Calculated properties

[r2SCAN meta-GGA] orthorhombic perovskite ZrSrO3 (Pnma), point defect O_i: interstitial oxygen binding energy = -0.78 eV, change in cell volume induced by one extra oxygen atom = 7.0 Å^3, M_tot(host cell + one O atom) − M_tot(host cell) = 0.00 μ_B
[r2SCAN meta-GGA] RhB (Cmcm): crystallographic density D_x = 9.65 g cm⁻³, energy above the lowest-energy combination of other phases = 95 meV per atom, cohesive energy E_c = 6.16 eV per atom, density of states at the Fermi energy = 0.21 per eV per atom
[r2SCAN+rVV10] Sc2O2S (P6_3/mmc): magnetization M = 0.00 μB per atom
[r2SCAN meta-GGA] LaAlSi2 (lanthanum aluminum silicide) (P-3m1): volume = 21.7 Å³/atom; vs observed: volume 21.80 Å³/atom (diffraction)
[r2SCAN+rVV10] TaLi4O4F (C2/m): E_f = -2.81 eV per atom
[DD-r2SCANH with spin-orbit coupling] InI (indium iodide) (Fm-3m): difference between the lowest direct and fundamental band gaps (E_dir − E_g) in DD-r2SCANH = 0.00 eV
[GGA-PBE] H–Si–(μ-O)–Si(O)(O)–OH surface dimer: strain and crowding energy E_strain+crowding = 0.13 eV per dimer, ionization potential (IP) = 4.81 eV
[r2SCAN+rVV10] Cs2CaCl4 (cesium calcium chloride) (I4/mmm): magnetization M = 0.00 μB per atom
[GGA-PBE] HgNi2S2 (mercury nickel sulfide) (I4/mmm): volume = 23.0 Å³/atom
[r2SCAN meta-GGA] SrNb2O3(PO4)2 (C2), no spin: volume = 13.3 Å³/atom
[r2SCAN+rVV10] HfSiO4 (I41/amd), (100) surface: E_surf = 1.37 J/m^2
[GGA-PBEsol] K2Li3InS4 (potassium lithium indium sulfide) (P4_222): volume = 21.7 Å³/atom
[GGA-PBE] dissolved hydrogen in iridium containing 100 parts per million palladium at 490 °C: hopping barrier = 0.453 eV, binding energy of the trap = 0.179 eV
[VASP (PBEsol with hybrid band edges)] crystal of germanium grown at 825 °C with gallium impurities at a density of 10^20.12 cm⁻³: log₁₀(p/cm⁻³) = 20.12, E_A − E_V = 0.00817 eV, log₁₀ of the concentration of compensating charges in cm⁻³ = 13.43, solute supersaturation Δμ = -0.334 eV
[our DFT code (LDA)] F on Si(111) at +2% strain (remark: counted from the hydrogen-terminated face): induced surface stress = -0.338 N/m
[GGA-PBE] Tl2NaO2F3 (Pmmn): crystallographic density D_x = 7.09 g cm⁻³, energy above the lowest-energy combination of other phases = 83 meV per atom, cohesive energy E_c = 3.35 eV per atom
[diode avalanche simulation with ionisation coefficients from HSE06-matched PBE bands and PBE phonons] AlGaP2 (1.15 µm, 1e15 cm⁻³ doping): voltage at breakdown = 64.5 V
[HSE06 hybrid DFT] UTiO5 (uranium titanium oxide) (C2/c): calculated minimum vertical gap between the valence and conduction bands = 3.55 eV
[r2SCAN+D4] Hf2N2ICl (P-3m1), (0001) surface: valence band maximum below the vacuum level = 5.74 eV
[our DFT code (PBE-D3)] MOF-74(Mg) with Mg occupying 1 out of 6 metal positions and Cl on the aromatic rings: −ΔE_ads(PH3) = 68.1 kJ mol⁻¹, −ΔE_ads(CO2) = 47.9 kJ mol⁻¹, maximum diameter of a sphere that can be included = 9.99 Å, PLD = 8.6 Å
[r2SCAN meta-GGA] BiPO4 (Cmcm): crystallographic density D_x = 5.89 g cm⁻³, cohesive energy E_c = 4.86 eV per atom; vs observed: BiPO4 (P21/m): density 6.323 g/cm³
[HSE06+D3] Zr2N2ClF (P-3m1): calculated minimum vertical gap between the valence and conduction bands = 3.17 eV, crystallographic density D_x = 5.22 g cm⁻³, energy above the lowest-energy combination of other phases = 17 meV per atom
[r2SCAN meta-GGA] Nb-Cu-Pb compound Nb3CuPb (P4/nmm): E_f = 0.10 eV per atom
[r2SCAN meta-GGA] Na3AgO2 (sodium silver oxide) (Ibam): electronic contribution to the dielectric constant from r2SCAN = 3.74
[PBEsol Born-Oppenheimer dynamics] Tl knocked out of InP at −1.72% strain: atomic displacement threshold energy (E_d) = 8.40 eV
[r2SCAN meta-GGA] CaPdF4 (calcium palladium fluoride) (I4/mcm): magnetization M = 0.00 μB per atom
[r2SCAN meta-GGA] pyrochlore TiPbO3: volume = 13.5 Å³/atom; vs observed: TiPbO3 (P4mm): volume 12.63 Å³/atom (diffraction)
[PET-MAD, on a structure that it relaxed and DFT didn't] Rh2SnSi (Pmmn), (001) surface: MLIP adsorption energy of COOH (MLIP-relaxed structure) = -0.78 eV, MLIP adsorption energy of HCOO (MLIP-relaxed structure) = -1.75 eV, MLFF-predicted E_ad of COOH minus that of HCOO on the MLFF-relaxed structure = 0.97 eV
[HSE06, with the vacuum from r2SCAN+rVV10] TlAl3P2S2 (I-4m2), (001) surface: IP_HSE06 = 4.36 eV, electron affinity χ of the lowest-energy surface calculated with HSE06 = 1.85 eV
[our DFT code (PBEsol)] ZrO2: monoclinic ZrO2 with 1 N, 1 Ti and 1 H added, and 1 Zr removed, in charge state −2, structure d59e8c: energy relative to the initial configuration = -2.44 eV
[r2SCAN+rVV10] Au4TiTe4 (P-43m): magnetization M = 0.00 μB per atom
[r2SCAN+rVV10, averaged at 300 K] β-Ga2O3 (C2/m): average effective mass of holes = 3.37 m0